Calculated properties

Compound & Space group & Case & Functional & Remark & Result & experiment \\
\hline
Ta$_{3}$Te & Pm$\bar{3}$n, cubic & - & LDA & - & heat of formation 0.00 eV per atom & - \\
ScHf2NbO8 & I-4 & - & r2SCAN & - & heat of formation -3.54 eV per atom & - \\
Be$_{2}$Zn$_{3}$Se$_{5}$ & R3m, rhombohedral & - & PBEsol & without LO-TO splitting & highest Γ-point phonon frequency 539 cm⁻¹ & - \\
ordered Sr$_{0.5}$Ca$_{0.5}$GeSe$_{2}$ & P2/m, monoclinic & (001) biaxial strain, ε = +2.4% & r2SCAN & without LO-TO splitting & highest Γ-point phonon frequency 199 cm⁻¹ & - \\
Lu$_{4}$O & Pm$\bar{3}$m, cubic & - & MACE-MPA-0 (machine-learned potential) & - & Voigt–Reuss–Hill shear modulus 27.67 GPa; isotropic Young's modulus in the Voigt–Reuss–Hill (VRH) scheme 72.06 GPa; c$_{11}$ 76.64 GPa; c$_{12}$ 52.83 GPa; c$_{44}$ 48.10 GPa; Poisson's ratio ν$_{H}$ in the Hill approximation 0.302 & - \\
PdAuSn & I4mm, tetragonal & - & optB88-vdW & - & N(E) within ~0.2 eV of E$_{F}$ 0.385 states/eV per atom & - \\
orthorhombic iridium ruthenium platinum oxide (IrRuPt2O8) & No. 71 & - & PBEsol & - & N(E) within ~0.4 eV of E$_{F}$ 0.510 states/eV per atom & - \\
rhombohedral potassium rubidium silver antimonide (KRb2Ag3Sb2) & No. 166 & - & rev-vdW-DF2 & - & average electron effective mass 0.31 m₀ & - \\
YAuZnIn & F-43m & - & WC & - & N(E) within ~0.2 eV of E$_{F}$ 0.327 states/eV per atom; mean Fermi velocity ⟨v$_{F}$⟩ 9.363 10⁵ m/s & - \\
TiRuIr6 & P4/mmm & - & HSE06 & - & N(E) within ~0.2 eV of E$_{F}$ 0.606 states/eV per atom & - \\
VP4 & C2/m & - & LDA & - & N(E) within ~0.2 eV of E$_{F}$ 0.335 states/eV per atom; ħω_p (directional average) 3.767 eV; ρ$_{0λ}$ averaged over transport directions 17.86 10⁻¹⁶ Ω m² & - \\
RbCsPtC$_{2}$ & P3m1, trigonal & - & PET-MAD-S 1.6 (machine-learned potential) & - & lowest ω$_{opt}$(Γ) (< 0 if imaginary) 38.37 cm⁻¹ & - \\
CdSnO3 & Cmcm & - & SevenNet-0 (machine-learned potential) & - & heat of formation -1.40 eV per atom & - \\
Sc$_{3}$Te$_{2}$Se & P$\bar{3}$m1, trigonal & - & PBEsol & - & bulk modulus B$_{0}$ 75 GPa & - \\
Ba2SrS3 & P-3m1 & - & PBEsol & - & direction-averaged hole mass m$_{h}$ (harmonic mean) 0.540 m₀; Voigt–Reuss–Hill shear modulus 28.10 GPa; isotropic Young's modulus in the Voigt–Reuss–Hill (VRH) scheme 70.62 GPa; c$_{11}$ 82.73 GPa; c$_{12}$ 26.56 GPa & - \\
Sc$_{2}$O$_{2}$S & P$\bar{3}$m1, trigonal & uniaxial [0001] strain of -1.5% & PBEsol & - & cell volume per atom 13.2 A^3/atom & unstrained Sc2O2S (P63/mmc): volume 13.43 Å³/atom (diffraction) \\